Calculated properties

Q: What does r²SCAN give for ordered IrGe₀.₅Si₀.₅ [Pmm2]?
A: The density of states N(E) averaged over approximately E_F ± 0.4 eV is 0.406 states/eV per atom.

Q: What does MACE-MPA-0+D3(BJ) (machine-learned potential) give for Mo₄S₅SeTe₂ [Cm] (remark: without LO-TO splitting)?
A: The highest phonon wavenumber at q = 0 (without LO–TO splitting) is 421 cm-1.

Q: What does PBE+rVV10L+U give for cadmium substituting for manganese (Cd(Mn)) in MnS [R3̄m] (1 out of 14)?
A: The net spin magnetic moment per cell is 5 μ_B and the maximum site-projected spin moment is 4.538 μ_B.

Q: What does MACE-MPA-0 (machine-learned potential) give for SrBa₂Si₆ [C2/m]?
A: The E_f is -0.35 eV per atom.

Task: estimate the PBE result for the neutral sulfur vacancy (V(S)) in ordered Cd₀.₇₅Zn₀.₂₅S [P4̄2m] (-0.5% biaxial strain in the (001) plane, 32-atom supercell).
Answer: calculated width of the largest electronic gap close to E_F 1.981 eV and calculated gap between the highest occupied and lowest unoccupied levels 1.981 eV

Task: estimate the r2SCAN+D3(BJ)-ATM result for Al₂La₂I [P6₃/mmc].
Answer: density of states N(E) averaged over approximately E_F ± 0.4 eV 0.405 states/eV per atom

Q: What does PET-OMat-S+D3(BJ) (machine-learned potential) give for an ultrathin sheet of AlAgCl₄ [C2/m] (2-layer slab)?
A: The cleaving energy is 0.22 J m⁻².

Experimentally, BN (P-6m2) has an optical gap of 6.1 eV (film, 1 layer, 10 K, deep-UV reflectance and photoluminescence).
Q: What does LDA give for a sheet of BN [P-6m2] (5 layers)?
A: The calculated bandgap is 4.20 eV.

Task: estimate the r²SCAN result for Sn substituting for Sb in Mg6GaSb [Pmm2] (1 in 4).
Answer: density of states N(E) averaged over approximately E_F ± 0.4 eV 0.412 states/eV per atom

Task: estimate the PBEsol result for the (0 0 1) facet of NiPdGeSi [P2₁/m] (t_film = 18.0 Å).
Answer: ⟨d_NN⟩ 2.344 Å, slab thickness between the outermost nuclei 16.93 Å and shortest nearest-neighbor distance 2.254 Å

Q: What does optB86b-vdW give for a slab model of the (001) surface of PbS (slab thickness of about 12 Å)?
A: The electron affinity is 3.23 eV.

Q: What does PBE give for the (0 1 0) facet of ordered NiGe₀.₅Si₀.₅ [P2₁/m] (t_film = 3.4 Å)?
A: The surface energy is 1.37 J m⁻².